First-principles data

Formula; Symmetry; System; Functional; Remark; Volume [Å³/atom]; expt.
Co3GeSnS2; R-3m; -1% (0001) biaxial strain; PET-OMat-S (machine-learned potential); -; 15; -
ordered WSi1.5Ge0.5; Amm2; +0.8% (001) biaxial strain; GGA-PBEsol; -; 14; -
TiSiC2; R3m; -0.75% (0001) biaxial strain; PET-OMat-S+D3(BJ) (machine-learned potential); -; 11; -
layered perovskite distrontium ruthenate; I4/mmm; +2% (100) biaxial strain; GGA-PBE; -; 14; unstrained Sr2RuO4 (I4/mmm): volume = 13.60 Å³/atom (diffraction)
AgCuCoSn; F-43m; -; SevenNet-0 (machine-learned potential); -; 16; -
zinc-blende ZnS; -; +1.5% (110) biaxial strain; PET-OMat-S (machine-learned potential); -; 21; unstrained ZnS (F-43m): volume = 19.84 Å³/atom (diffraction)
rutile germanium dioxide; -; +2.25% (110) biaxial strain; GGA-PBE; -; 10; unstrained GeO2 (P42/mnm): volume = 9.21 Å³/atom (diffraction)
Ba2SnPbO6; P4/mmm; pressurized to 5 GPa; MACE-MPA-0 (machine-learned potential); -; 15; -
CdHg2STe2; P3m1; -; Stillinger-Weber (force field); -; 31; -
Ba2NbSnO6; P4/mmm; -; GGA-PBE; -; 15; -
Ga5NP2As2; R3m; -; GFN1-xTB (tight binding); -; 21; -
alpha-quartz silica; -; -; PBE+D3(BJ); -; 12; volume = 12.54 Å³/atom (diffraction)
titanium dioxide; P42/nmc; pressurized to 4 GPa; GGA-PBE; -; 10; TiO2 (P42/mnm) at ambient pressure: volume = 10.40 Å³/atom (diffraction)
NbW2MoS8; P3m1; +1% (0001) biaxial strain; GFN1-xTB (tight binding); -; 17; -
chalcopyrite magnesium silicon nitride; -; -; PET-MAD-S 1.6 (machine-learned potential); -; 11; -
GeTiCSn; Pmm2; -; GGA-PBE; -; 20; -
3R delafossite YCuO2; -; +0.5% uniaxial deformation along [0001]; SevenNet-0 (machine-learned potential); -; 16; -
ordered Ge0.4Si0.6; R-3m; +1.5% (11-20) biaxial strain; Tersoff (force field); -; 21; -
Ti2NbN3; C2/m; -2% biaxial strain in the (001) plane; MACE-MPA-0 (machine-learned potential); -; 10; -
Na5Cl4Br; R-3m; -1.2% biaxial strain in the (0001) plane; GGA-PBEsol; -; 22; -
TaGe2; I4/mmm; -; PET-OMat-S (machine-learned potential); -; 17; TaGe2 (P6222): volume = 15.79 Å³/atom (diffraction)
NiCuAl; F-43m; -; GGA-PBEsol; -; 14; -
rubidium hexafluorostannate; P-3m1; -; rSCAN; -; 17; -
Na3CuI4; P-43m; -; PW91; -; 39; -
Li3Mg3Ag2; Amm2; -1% (001) biaxial strain; PET-OMat-S (machine-learned potential); -; 18; -
ordered Mo0.5W0.5O3; P4mm; -; r2SCAN meta-GGA; -; 14; -
Ca2IrO4; Cmce; -; DFT-LDA; -; 12; Ca2IrO4 (P-62m): volume = 11.70 Å³/atom (diffraction)
SnSi5; P21/m; +2% (001) biaxial strain; r2SCAN meta-GGA; -; 23; -
LuO2; P4/nmm; -; r2SCAN meta-GGA; -; 11; -
Fe2Co; I4/mmm; -; GGA-PBEsol; not the ground state; 10; -
rock-salt scandium bismuthide; Fm-3m; -; RPBE; -; 28; -
orthorhombic NiGe; Pnma; -; GGA-PBEsol; -; 13; volume = 13.40 Å³/atom (diffraction)